Simulation summary

compound, symmetry, case, method, remark, result, expt.
3C-SiC, -, -, HSE06+BSE, -, refractive index at 589 nm including excitonic effects 2.754, "refractive index 2.576 (β, polycrystal, at 1152 nm, CVD)"
Al2InAg3Se6, I-4, -, LDA, -, theoretical electronic band gap 0.59 eV, -
HfTaNbC3, Imm2, -1.5% uniaxial strain along [100], r²SCAN, -, lattice constant a 3.149 Å; b-axis lattice constant 4.533 Å; unit cell dimension c 9.636 Å; calculated density 11.79 g/cc; mean nearest-neighbour distance 2.238 Å; min. Ta–1NN distance 2.222 Å, -
HgBeS2, I-42d, -, mTASK, -, hole effective mass (harmonic mean over directions) 0.703 mₑ, -
rock-salt MgTe, -, at 1 GPa, GAM, -, V/N 27.1 Å³ per atom, MgTe (P63mc) at ambient pressure: volume 32.42 Å³/atom (diffraction)
Ta2MoSi, P42/mmc, -, PET-OMAD-S (machine-learned potential), -, bulk modulus K 211 GPa, -
Rh6VW, P-6m2, -, r²SCAN, -, electrical resistivity at 300 K 15.9 uOhm cm, -
FeCu3, P4/mmm, -, HSE06, -, ΔHf 0.11 eV atom⁻¹, -
PbCaS2, R-3m, -, r2SCAN-L, -, ΔHf -1.53 eV atom⁻¹, -
V2SnSrO8, P-3m1, "-4.5% biaxial strain in the (11-20) plane, other dimensions held", GGA-PBEsol, -, theoretical smallest valence-to-conduction band gap at the same k-point 3.496 eV, -
GaW2P, P4mm, on the lattice of W2SiP, r²SCAN, -, DOS within ~0.2 eV of EF 0.264 states/eV per atom; Fermi velocity averaged over the Fermi surface 4.034 10⁵ m/s, -
CrCaOSe, Pmn21, on the lattice of CaCrOS, HISS, -, net magnetization 0.00 μB per atom, -
Ga3BP4, R3m, -2% uniaxial strain along [0001], DD-r2SCANH, -, theoretical smallest valence-to-conduction band gap at the same k-point 1.508 eV, -
Sn2STeSe2, Cm, -, RPA@r2SCAN, -, ΔHf -0.31 eV atom⁻¹, -
MoTaSi2C4, P3m1, at 4 GPa, PBEsol+SOC, -, DOS within ~0.2 eV of EF 0.431 states/eV per atom, -
LiNaK2S2, P-4m2, -, HSE06, -, theoretical smallest valence-to-conduction band gap at the same k-point 4.007 eV, -
Ba2GeO4, I4/mmm, -, rigid-ion Morse (force field), -, V/N 14.6 Å³ per atom, -
MoZnAl2, I-4m2, -, GGA-PBEsol, -, elastic constant C44 109.5 GPa; Hill-averaged Poisson ratio 0.212; polycrystalline longitudinal elastic wave velocity vl 6.865 km s⁻¹; transverse sound velocity vt of the polycrystalline aggregate 4.152 km s⁻¹; Debye characteristic temperature from elastic data 562.0 K, -
Ag4Sr2Ba2SbAs3, Cm, -, HSE06, -, V/N 27.4 Å³ per atom, -
VZrSi, P4/nmm, -, r²SCAN, -, softest optical mode frequency at q = 0 (negative if unstable) 151.9 cm⁻¹, -
ZnBe2SSe2, Cmc21, -, r²SCAN, -, hole effective mass (harmonic mean over directions) 0.503 mₑ, -
CuPdTiY, F-43m, -, GGA-PBEsol, -, DOS within ~0.2 eV of EF 1.269 states/eV per atom; Fermi velocity averaged over the Fermi surface 2.587 10⁵ m/s; spin polarisation near the Fermi level 28.47 %; maximum spin magnetic moment on a single atom 0.541 μ_B; direction-averaged Drude plasma frequency 4.285 eV; (ρλ)_avg over directions 8.999 10⁻¹⁶ Ω m², -
Co2FeVTa2, C2/m, -, r2SCAN+rVV10, -, DOS within ~0.2 eV of EF 1.098 states/eV per atom, -
Au8VNb, Cmmm, -, r2SCAN+D3(BJ), -, net magnetization 0.11 μB per atom, -
GaGe2Sb, I-42d, at 4.5 GPa, HSE06, -, theoretical smallest valence-to-conduction band gap at the same k-point 0.777 eV, -
BaSbAs, Amm2, at 1.5 GPa, r2SCAN+SOC, doubtful, DOS within ~0.2 eV of EF 0.260 states/eV per atom, -
Zn2Cd2SSeTe2, Fmm2, -, HSE06, -, ΔHf -0.68 eV atom⁻¹, -
Cd4Mg2Se5Te, P3m1, -, GGA-PBEsol, doubtful: the gap is so narrow that the bands may be inverted, CBM effective mass 0.09 mₑ, -
Na3Ag2AuC6, C2/m, -, PET-MAD-S 1.6 (machine-learned potential), -, V/N 18.1 Å³ per atom, -
GaInAlAsP2, C2221, -, HSE06, -, theoretical electronic band gap 2.08 eV, -
Cs3TeO4F, P-43m, +1.5% biaxial strain in the (111) plane, GGA-PBEsol, -, softest optical mode frequency at q = 0 (negative if unstable) 35.10 cm⁻¹; direction-averaged optical dielectric constant 2.606; n∞ (orientational average) 1.614; Δn (ne − no) 0.001, -
MoNb2Hf, P4/mmm, +1.5% shear strain between [001] and [100], r²SCAN, -, mean nearest-neighbour distance 2.807 Å; min. Nb–1NN distance 2.745 Å; longest Nb–X distance (X = first-shell neighbor) 3.247 Å, -